Simulation summary

formula	space group	case	method	remark	result	lab value
Be2BO3F	R-3c	N substituting for O, 1 in 18	DFT-HSE06	-	calculated widest gap near the Fermi level 3.791 eV; calculated gap between filled and empty levels 3.746 eV; net spin moment of the cell 1 μB; largest spin moment on one atom 0.492 μB	-
Hf₂TiO₆	P4₂/mnm	-	DFT-r2SCAN	-	calculated widest gap near the Fermi level 3.067 eV; calculated gap between filled and empty levels 3.067 eV	-
Rb₂CaBr₄	C2/m	tellurium dopant on a bromine site (next to 2 Ca), 1 in 20	DFT-HSE06	-	calculated widest gap near the Fermi level 2.571 eV; calculated gap between filled and empty levels 1.774 eV; net spin moment of the cell 1 μB	-
Ga3AlP2As2	Amm2	-	r2SCANh	-	calculated widest gap near the Fermi level 2.002 eV; calculated gap between filled and empty levels 2.002 eV	-
Zn4STe3	I-42m	P substituting for S, 1 in 4	DFT-HSE06	-	calculated widest gap near the Fermi level 2.090 eV; calculated gap between filled and empty levels 0.000 eV	-
Sr₂SnO₄	Cmce	scandium dopant on a tin site, 25% Sc	DFT-r2SCAN	-	calculated widest gap near the Fermi level 4.014 eV; calculated gap between filled and empty levels 0.000 eV	undoped Sr2SnO4 (Cmce): optical gap 4.6 eV (roughly, at an unstated temperature, by optical absorption)
NaBa4CuC2O10	I-42m	neutral Ba interstitial, 36-atom cell	DFT-HSE06	-	calculated widest gap near the Fermi level 2.185 eV; calculated gap between filled and empty levels 2.185 eV	-
LiSr3NbO6	R-3c	Pt substituting for Li, 1 in 4	GW (G₀W₀@r2SCAN)	-	calculated widest gap near the Fermi level 2.758 eV; calculated gap between filled and empty levels 2.758 eV	-
SnGeSSe₃	P3m1	neutral sulfur on the tin site (next to 3 S and 3 Se), 36-atom cell	B3PW91	-	calculated widest gap near the Fermi level 1.194 eV; calculated gap between filled and empty levels 1.194 eV	-
MgTiF₆	R-3	-	DFT-HSE06	-	calculated widest gap near the Fermi level 6.942 eV; calculated gap between filled and empty levels 6.942 eV	-
Y₂SnTe₄	P-1	-	DFT-HSE06	-	calculated widest gap near the Fermi level 0.890 eV; calculated gap between filled and empty levels 0.890 eV	-
TiSnTe₄	I-4	-	r2SCAN50	-	calculated widest gap near the Fermi level 2.716 eV; calculated gap between filled and empty levels 2.716 eV	-
Hg4Zn12SeS15	Cm	-	DD-r2SCANH	-	calculated widest gap near the Fermi level 2.410 eV; calculated gap between filled and empty levels 2.410 eV	-
InGaAl₂P₄	P222₁	-	r2SCAN0	-	calculated widest gap near the Fermi level 3.042 eV; calculated gap between filled and empty levels 3.042 eV	-
Ti6O11Cl	Cm	close pair	DFT-HSE06	doubtful: the moment doesn't fit the electron count, so bands are partly filled on this k-mesh	calculated widest gap near the Fermi level 1.896 eV; calculated gap between filled and empty levels 0.000 eV; net spin moment of the cell 1.25 μB; largest spin moment on one atom 0.303 μB	-
SrAgCrSe3	P21/m	-	DFT-HSE06	-	calculated widest gap near the Fermi level 0.920 eV; calculated gap between filled and empty levels 0.920 eV; largest spin moment on one atom 3.204 μB	-
MgHgSi2P4	I-4	Ag substituting for Mg, 1 in 8	DFT-HSE06	-	calculated widest gap near the Fermi level 1.461 eV; net spin moment of the cell 1 μB; largest spin moment on one atom 0.127 μB	-
SnI₂O₆F₂	P2₁	neutral iodine vacancy (site 2 of 2), 44-atom cell	SOGGA	-	calculated widest gap near the Fermi level 1.694 eV; calculated gap between filled and empty levels 1.076 eV	undoped SnI2O6F2 (P21): band gap 4.08 eV
In₃AlAs₂Sb₂	Cm	-	DFT-HSE06	-	calculated widest gap near the Fermi level 0.361 eV; calculated gap between filled and empty levels 0.361 eV	-
InGa₂As₃	P31m	tellurium dopant on an arsenic site (next to 4 Ga), 1 in 18	r2SCAN+D3(BJ)-ATM	-	calculated widest gap near the Fermi level 0.392 eV; calculated gap between filled and empty levels 0.000 eV	-
Mg2CuInS4	I-42m	Ag substituting for Cu, 1 in 4	r2SCAN+rVV10	-	calculated widest gap near the Fermi level 1.536 eV; calculated gap between filled and empty levels 1.536 eV	-
SnS₂	R-3m	manganese dopant on a tin site (site 2 of 2), 1 in 12	DFT-HSE06	-	calculated widest gap near the Fermi level 1.339 eV; calculated gap between filled and empty levels 1.339 eV; net spin moment of the cell 3 μB; largest spin moment on one atom 3.571 μB	SnS2 (P-3m1): band gap 2.2 eV (n-type)
Sc₂TiO₅	Cmc2₁	hafnium dopant on a scandium site (site 1 of 2), 1 in 12	SOGGA	-	calculated widest gap near the Fermi level 3.252 eV; calculated gap between filled and empty levels 0.000 eV	-
ZrGeO₄	C2/c	hafnium dopant on a zirconium site, 1 in 4	DFT-HSE06	-	calculated widest gap near the Fermi level 5.836 eV; calculated gap between filled and empty levels 5.836 eV	-
ScAuO₃	Cmmm	-	DD-r2SCANH	-	calculated widest gap near the Fermi level 2.346 eV; calculated gap between filled and empty levels 2.346 eV	-
AgZnGaS₃	Cm	selenium dopant on a sulfur site (next to 1 Ag, 1 Ga and 2 Zn), 1 in 18	PBE0	-	calculated widest gap near the Fermi level 2.542 eV; calculated gap between filled and empty levels 2.542 eV	-
CuTiO₃	P-1	neutral titanium vacancy, 30-atom cell	DFT-r2SCAN	doubtful: the result may have an error that comes from the set-up or the analysis	calculated widest gap near the Fermi level 0.203 eV	-
YVO3	Pnma	-	r2SCAN+D3(BJ)	-	calculated widest gap near the Fermi level 0.259 eV; calculated gap between filled and empty levels 0.259 eV	band gap 1.5 eV (orthorhombic perovskite, G-type spin and C-type orbital order, single crystal, 10 K, reflectivity with Kramers-Kronig analysis)
MgZn5S5Se	P3m1	P substituting for Se, 1 in 4	DFT-HSE06	doubtful	calculated widest gap near the Fermi level 2.365 eV	-
BSF	P21/m	Se substituting for S, 1 in 16	HSE06+D3(BJ)	-	calculated widest gap near the Fermi level 3.921 eV; calculated gap between filled and empty levels 3.921 eV	-
CdI2-type SiS₂	-	-	HSE06+D3(BJ)	-	calculated widest gap near the Fermi level 2.216 eV; calculated gap between filled and empty levels 2.216 eV	-
In₂CrAlO₆	R3	fluorine dopant on an oxygen site (site 2 of 2), 16.7% F	HISS	doubtful	calculated widest gap near the Fermi level 2.434 eV	-